Computed values

According to GGA-PBEsol, Sc6AsP2Sb3 in C2/m (-1% biaxial strain in the (010) plane) has an electronic density of states near the Fermi level (within about 0.4 eV) of 0.267 states/eV per atom, an energy relative to the unstrained structure of 2.017 meV atom⁻¹ and a mean in-plane stress (negative in compression) of -1.569 GPa.
At the r2SCAN+rVV10 level, SnW2Se4Te2 in P3m1 shows an electronic density of states near the Fermi level (within about 0.2 eV) of 0.190 states/eV per atom.
At the LDA level, Al4Ni2CoTa in P4/mmm shows an electronic density of states near the Fermi level (within about 0.2 eV) of 0.485 states/eV per atom, a spin polarization near the Fermi level of -0.58 % and a largest on-site spin moment of 0.634 μ_B.
According to BEEF-vdW, AlHfN in P4/nmm has a C33 of 135.6 GPa, a C44 of 68.39 GPa, a Poisson's ratio (Hill) of 0.238, a longitudinal sound speed in the polycrystalline material of 5.263 km s⁻¹, a transverse acoustic velocity v_T in polycrystalline form of 3.088 km s⁻¹ and a Debye temperature from elastic wave velocities of 427.5 K.
According to r²SCAN, W2TiHfC3 in Cm has an electronic density of states near the Fermi level (within about 0.2 eV) of 0.359 states/eV per atom.
At the SCAN+rVV10 level, SnSb3 in R-3m shows a ΔH_f of 0.0 eV atom⁻¹.
At the PET-MAD-S 1.6 (machine-learned potential) level, Sn7Si5 in Pm shows a Debye temperature from elastic wave velocities of 269.0 K.
At the r2SCAN+D3(BJ) level, P2AsSe2 in C2/m shows an average volume per atom of 22 Å3/atom.
According to LDA, V2NbAs in Cmcm (on the lattice of NbV2P) has an electronic density of states near the Fermi level (within about 0.2 eV) of 0.679 states/eV per atom.
According to HSE06, MnIrCoAl in P4/nmm (+2.4% uniaxial strain along [001]) has an electronic density of states near the Fermi level (within about 0.2 eV) of 0.418 states/eV per atom, a spin polarization near the Fermi level of -24.93 % and a largest on-site spin moment of 3.811 μ_B.
At the PET-OMAD-S (machine-learned potential) level, CdAl2Te4 in P-42m shows a lowest q = 0 optical phonon frequency ν_opt (minus sign if imaginary) of 45.11 cm^-1.
At the r²SCAN level, β-MoGe2 in I4/mmm (+0.8% uniaxial strain along [110]) shows an average volume per atom of 15 Å3/atom. Measurements on unstrained MoGe2 (Pnma) find a volume of 15.65 Å³/atom (diffraction).